Computed values

Task: estimate the rev-vdW-DF2 result for the reaction cyclo[CH2CH2CH2CH2CH]* → cyclo[CH2CH2CH2CHCH]* + H* on Si-terminated TiSi(210) (axes b < c < a) (remark: not checked against measurements).
Answer: reaction energy (each species adsorbed separately) 0.17 eV

Q: What does DFT-r2SCAN give for an O atom (bonded to 1 In, 1 Ga and 1 Zn; 3.85 Å from the defect) at interstitial H (charge -1; as a hydroxyl; nearest metals Zn at 2.4 Å, In at 2.7 Å, Ga at 2.7 Å, Zn at 2.7 Å and In at 2.8 Å) in amorphous In-Ga-Zn-O (In:Ga:Zn = 1:3:2) (remark: not checked against measurements; a learned potential made the glass; metals trap two of the electrons, and in HSE06 such forms are almost never as stable as charge +1; includes a lasting rearrangement of the glass; without the cell's charged background, about 0.2 eV higher per unit of positive charge; with the core hole its sign may differ)?
A: The initial-state O 1s binding-energy shift (relative to its element's mean in the defect-free film) is -0.68 eV and the initial-state O 1s binding-energy shift (relative to the same atom without the defect) is -0.49 eV.

Task: estimate the DFT (LDA) result for Sc- and Ta-codoped o-ZrO₂ (Pca2₁), Sc at 6.25% and Ta at 6.25% of the cation sublattice (no applied stress, random alloy modelled by one Zr₂₈Sc₂Ta₂O₆₄ SQS, single-domain, axis convention: 1 the longest axis, 3 parallel to P on the fluorite-referenced branch) (remark: not checked against measurements).
Answer: piezoelectric constant e33 -1.74 C/m², piezoelectric constant e31 -1.31 C/m², piezoelectric constant e32 -1.69 C/m², piezoelectric constant e15 -0.21 C/m² and piezoelectric constant e24 0.77 C/m²

Task: estimate the r²SCAN+SOC result for BaP₂Ru₂ (space group I4/mmm) (r2SCAN lattice parameters and atomic positions).
Answer: ballistic conductance per area (across the (001) plane) 0.230 ×10¹⁵ S/m², ballistic conductance per area (across the (100) plane) 0.353 ×10¹⁵ S/m², ballistic conductance per area (across the (110) plane) 0.345 ×10¹⁵ S/m², ballistic conductance per area (across the (101) plane) 0.347 ×10¹⁵ S/m² and ballistic conductance per area (across the (111) plane) 0.340 ×10¹⁵ S/m²

Task: estimate the LAK on r²SCAN geometries result for an O atom (bonded to 3 In and 1 Ga at 2.00 to 2.18 Å) in amorphous In-Ga-O with In:Ga = 3:1 (sample 1, generated by quenching, no defect introduced) (remark: such values missed their lab check; a learned potential made the glass).
Answer: quadrupole coupling C_Q of ¹⁷O -1.63 MHz

Task: estimate the transition-state theory on ωB97M-V//r²SCAN+rVV10 result for the reaction O-H* + HfCp2Cl2 → O-Hf(C5H5)Cl2* + CpH (HfCp2Cl2 = dichlorobis(cyclopentadienyl)hafnium) on methylated a-SiO₂ slab modeling SiOCH, bearing 2.8 Si-CH₃ groups and 1.4 OH groups per nm² (1.45 nm² periodic slab, gas held at 10 Pa) (remark: r2SCAN+rVV10 missed its lab check on sticking probabilities; a lower path may exist; one patch of a glass that a learned potential made; the slab may have a lower form; with estimated vibrations).
Answer: log10 of the net rate per site in s⁻¹, ignoring competing reactions (150 °C) -7.8, log10 of the net rate per site in s⁻¹, ignoring competing reactions (250 °C) -6.8, log10 of the net rate per site in s⁻¹, ignoring competing reactions (350 °C) -6.2 and log10 of the net rate per site in s⁻¹, ignoring competing reactions (450 °C) -5.7

Task: estimate the DFT-r2SCAN result for interstitial F in diamond cubic Si (space group Fd-3m) (charge +1, C2 symmetry, local vibrational mode: the only one, an asymmetric Si-F-Si stretch).
Answer: share of the mode's kinetic energy (on the defect's F) 0.81, share of the mode's kinetic energy (on a Si 1.75 Å from the defect's F, the higher in share of 2 such) 0.07, share of the mode's kinetic energy (on a Si 1.75 Å from the defect's F, the lower in share of 2 such) 0.07 and angle of the motion from a ⟨111⟩ direction (for the defect's F) 0 degrees

Q: What does DFT-r2SCAN give for an O atom (bonded to 2 In and 1 Ga; 3.33 Å from the defect) at an O vacancy holding one H (charge +1; as H on metal; the missing O was bonded to 1 In and 2 Ga; nearest metals Ga at 1.7 Å, In at 2.0 Å, Ga at 2.8 Å, Ga at 2.9 Å and Ga at 3.3 Å) in amorphous In-Ga-Zn-O (In:Ga:Zn = 2:3:1) (remark: not checked against measurements; a learned potential made the glass; without the cell's charged background, about 0.2 eV higher per unit of positive charge; with the core hole its sign may differ)?
A: The initial-state O 1s binding-energy shift (relative to its element's mean in the defect-free film) is 0.27 eV and the initial-state O 1s binding-energy shift (relative to the same atom without the defect) is 0.02 eV.

Q: What does DFT-r2SCAN give for Y2Rh3Sn5 (space group Cmc21) (axes a < c < b)?
A: The lattice constant a is 4.413 Å, the lattice constant b is 26.378 Å and the lattice constant c is 7.223 Å.
When it is measured, a = 4.387, b = 26.212, c = 7.155 Å (diffraction, on the paper's own axes).

Q: What does LAK on r²SCAN geometries give for an O atom (bonded to 4 In; 3.52 Å from the defect) at an O vacancy (charge +2; the missing O was bonded to 3 In and 1 Ga; nearest metals Ga at 2.1 Å, In at 2.2 Å, In at 2.6 Å, In at 2.6 Å and Ga at 3.3 Å) in amorphous In-Ga-O with In:Ga = 2:1 (remark: such values missed their lab check; a learned potential made the glass)?
A: The quadrupole coupling C_Q of ¹⁷O is 2.70 MHz.

Q: What does transition-state theory on optB88-vdW//r²SCAN+rVV10 give for butanethiol adsorbed on disordered RuO₂ layer on Ru(0001), with 3.8 OH per nm² (a model of ruthenium's native oxide) (1.57 nm² periodic slab, gas held at 10 Pa) (remark: not checked against measurements; its electronic state is in doubt; one patch of a glass that a learned potential made)?
A: The log10 of the equilibrium fractional coverage by the intact molecule, ignoring reactions (250 °C) is -0.1.

Q: What does r²SCAN+rVV10//rev-vdW-DF2 give for the (1 0 1) surface of rhodium monosilicide (space group Pnma) (outer planes as cut: Si/Rh2/Rh2/Si at depths of 0.0/0.2/1.9/2.2 Å, axes: 5.6 × 3.1 × 6.4 Å) (remark: not checked against measurements)?
A: The surface energy (at mid-range chemical potentials) is 3.07 J/m².